Calculated properties

CoTiAl [F-43m, no. 216] / LAK / computed bandgap energy: 0.00 eV
Ge2Si [I-4m2, no. 119], -1% isotropic strain within the (110) plane / PET-MAD-S 1.6 (machine-learned potential) / lowest optical-branch frequency at the BZ center (negative for an imaginary mode): 84.60 1/cm
In2GaSb3 [Imm2, no. 44], under uniaxial strain of +3.6% in the [100] direction / PET-OMat-S (machine-learned potential) / strain energy: 6.835 meV/atom / uniaxial tensile stress (negative in compression): 1.791 GPa
AuSn2Bi2 [C222, no. 21] / r2SCAN+D3(BJ) / average volume per atom: 27.4 Å³ per atom
V4N [Pm-3m] / BLYP / average volume per atom: 12.6 Å³ per atom
Ga6AlP2As5 [Cm, no. 8] / SevenNet-l3i5 (machine-learned potential) / compression modulus: 65 GPa
ordered Sc0.5In0.5N [R-3m, no. 166], under uniaxial strain of +2.4% in the [1-100] direction / PET-MAD-S 1.6+D3(BJ) (machine-learned potential) / lowest optical-branch frequency at the BZ center (negative for an imaginary mode): 149.0 1/cm
Cs4SnPI3 [P-6m2, no. 187] / PBE / computed bandgap energy: 0.00 eV
Co2ZrSnH6 [Amm2, no. 38], +1.6% isotropic strain within the (001) plane / PBEsol / lattice constant a: 4.566 Å / lattice parameter b: 3.445 Å / length of lattice vector c: 10.91 Å / density: 6.458 g/cm^3 / mean nearest-neighbor separation: 1.727 Å / shortest H–X distance (X in the first shell): 1.544 Å
ScIn3Ga2P6 [Cm, no. 8] / PET-OMAD-S+D3(BJ) (machine-learned potential) / Hill-averaged shear modulus GH: 24.04 GPa / Hill-averaged Young's modulus: 64.88 GPa / Poisson's ratio (Hill): 0.349 / longitudinal sound velocity vl (polycrystalline): 4.907 km/s / speed of sound (shear waves, polycrystal): 2.361 km/s / θD from elastic constants: 278.2 K
TlInS2-III [P63/mmc], +1% biaxial strain in the (11-20) plane / PBEsol / lattice constant a: 3.847 Å / length of lattice vector c: 14.79 Å / density: 6.780 g/cm^3 / mean nearest-neighbor separation: 2.764 Å / shortest In–X distance (X in the first shell): 2.634 Å / d_max from In to its first coordination shell: 2.658 Å [experiment: unstrained TlInS2 (P63/mmc): a = 3.83, c = 14.88 Å (X-ray diffraction)]
Fe2Co2Pt3 [I4mm] / LDA / net spin moment: 1.44 μB/atom
ordered PdGe0.5Si0.5 [P21, no. 4], -1.5% isotropic strain within the (100) plane / PBEsol / d_max from Pd to its first coordination shell: 3.115 Å / (100) out-of-plane strain: 2.079 %
rhombohedral barium titanate, +4.5% isotropic strain within the (0001) plane / PBEsol0 / computed lowest direct bandgap: 5.253 eV [experiment: unstrained BaTiO3 (tetragonal, P4mm): smallest direct gap = 3.13 eV (single crystal, 298 K, from k^2 extrapolation, optical absorption edge)]
AgPb2Sn2 [Ccc2] / PBEsol+D3(BJ) / electronic DOS in a window of about ±0.2 eV centered on the Fermi energy: 0.534 states/eV per atom
Ti2Pt2GeSi [Pmn21, no. 31], under uniaxial strain of -1% in the [010] direction / PBEsol (remark: doubtful: the average over energy may be far from the value at the Fermi level itself, and can even change the other way) / electronic DOS in a window of about ±0.4 eV centered on the Fermi energy: 0.453 states/eV per atom